Simulation summary

Within DFT (r2SCAN), rhombohedral PtRu (space group R-3m, no. 166) (remark: without LO-TO splitting) is found to have a highest phonon wavenumber at q = 0 (without LO–TO splitting) of 274 cm^-1.
ZnScAlSSe3 (space group P1) was studied in DFT (r2SCAN) (remark: without LO-TO splitting), where its highest phonon wavenumber at q = 0 (without LO–TO splitting) equals 412 cm^-1.
rhombohedral Ge2Sc2Se5 (space group R3m, no. 160) was studied in rVV10 (remark: without LO-TO splitting), where its highest phonon wavenumber at q = 0 (without LO–TO splitting) equals 271 cm^-1.
Within DFT (r2SCAN), cubic InZnCuTi (space group F-43m, no. 216) (remark: without LO-TO splitting) is found to have a highest phonon wavenumber at q = 0 (without LO–TO splitting) of 210 cm^-1.
Within DFT (r2SCAN), dolomite-type MgSrC2O6 (-1% biaxial strain parallel to (0001)) (remark: without LO-TO splitting) is found to have a highest phonon wavenumber at q = 0 (without LO–TO splitting) of 1460 cm^-1.
Within DFT-PBEsol, CuAu-I ordered GaInAs2 (space group P-4m2, no. 115) (uniaxial strain ε = +3% along [001]) (remark: without LO-TO splitting) is found to have a highest phonon wavenumber at q = 0 (without LO–TO splitting) of 236 cm^-1.
cinnabar-type HgSe was studied in DFT (LDA) (remark: without LO-TO splitting), where its highest phonon wavenumber at q = 0 (without LO–TO splitting) equals 210 cm^-1. When HgSe (F-43m) is measured, the highest zone-centre phonon is 133 cm⁻¹ (90 K, Raman scattering).
hexagonal AlNaAsH (space group P63mc, no. 186) was studied in DFT-PBEsol (remark: without LO-TO splitting), where its highest phonon wavenumber at q = 0 (without LO–TO splitting) equals 1604 cm^-1.
Within DFT-PBEsol, tetragonal RuNiCaSi2 (space group I-4m2, no. 119) (at the lattice parameters of CaPdRuSi2) (remark: without LO-TO splitting) is found to have a highest phonon wavenumber at q = 0 (without LO–TO splitting) of 375 cm^-1.
Within MACE-MPA-0 (machine-learned potential), SrCr2C2 (space group I4/mmm) (remark: without LO-TO splitting) is found to have a highest phonon wavenumber at q = 0 (without LO–TO splitting) of 506 cm^-1.
Cu2ZnGeTe3S (space group Cm) (+3.6% uniaxial strain along [010]) was studied in DFT (r2SCAN) (remark: without LO-TO splitting), where its highest phonon wavenumber at q = 0 (without LO–TO splitting) equals 300 cm^-1.
hexagonal AuAgNa2Se2 (space group P-6m2, no. 187) (at the lattice parameters of Na2AgAuTe2) was studied in MACE-MPA-0 (machine-learned potential) (remark: without LO-TO splitting), where its highest phonon wavenumber at q = 0 (without LO–TO splitting) equals 126 cm^-1.
Within EAM (force field), tetragonal AgCoTi4 (space group P4/mmm, no. 123) (remark: doubtful: it relaxed to a cell whose proportions differ from the given one's by over 8%; without LO-TO splitting) is found to have a highest phonon wavenumber at q = 0 (without LO–TO splitting) of 285 cm^-1.
rhombohedral HfMgN2 (space group R-3m, no. 166) (P = 10 GPa) was studied in SevenNet-l3i5 (machine-learned potential) (remark: without LO-TO splitting), where its highest phonon wavenumber at q = 0 (without LO–TO splitting) equals 671 cm^-1.
Within rVV10, PNO2F6 (space group Cmmm) (at 0.5 GPa) (remark: without LO-TO splitting) is found to have a highest phonon wavenumber at q = 0 (without LO–TO splitting) of 2322 cm^-1.
Within PET-OMAD-S (machine-learned potential), trigonal Zn3MgSe3Te (space group P3m1, no. 156) (+0.5% biaxial strain parallel to (11-20)) (remark: without LO-TO splitting) is found to have a highest phonon wavenumber at q = 0 (without LO–TO splitting) of 296 cm^-1.
rhombohedral AuSr2P (space group R-3m, no. 166) was studied in PBEsol+D3 (remark: doubtful: it relaxed to a cell whose proportions differ from the given one's by over 8%; without LO-TO splitting), where its highest phonon wavenumber at q = 0 (without LO–TO splitting) equals 226 cm^-1.
Within DFT-PBEsol, tetragonal Ca3AsIBr2 (space group P4/mmm, no. 123) (remark: without LO-TO splitting) is found to have a highest phonon wavenumber at q = 0 (without LO–TO splitting) of 212 cm^-1.
Within DFT-PBEsol, monoclinic In2Cu3 (space group C2/m, no. 12) (remark: without LO-TO splitting) is found to have a highest phonon wavenumber at q = 0 (without LO–TO splitting) of 183 cm^-1.
Within DFT-PBEsol, cubic Nb2SrBaO6 (space group Fm-3m, no. 225) (P = 7.5 GPa) (remark: without LO-TO splitting) is found to have a highest phonon wavenumber at q = 0 (without LO–TO splitting) of 792 cm^-1.
trigonal Nb4TaCN4 (space group P3m1, no. 156) was studied in MACE-MPA-0 (machine-learned potential) (remark: without LO-TO splitting), where its highest phonon wavenumber at q = 0 (without LO–TO splitting) equals 545 cm^-1.
Within DFT (r2SCAN), tetragonal AlRhNi2 (space group P4/mmm, no. 123) (at the lattice parameters of Pt2RhAl) (remark: without LO-TO splitting) is found to have a highest phonon wavenumber at q = 0 (without LO–TO splitting) of 197 cm^-1.
rhombohedral Ir (space group R-3m, no. 166) was studied in hybrid DFT (HSE06) (remark: without LO-TO splitting), where its highest phonon wavenumber at q = 0 (without LO–TO splitting) equals 197 cm^-1.
cubic PtZrBa2O6 (space group Fm-3m, no. 225) was studied in DFT-PBEsol (remark: without LO-TO splitting), where its highest phonon wavenumber at q = 0 (without LO–TO splitting) equals 780 cm^-1.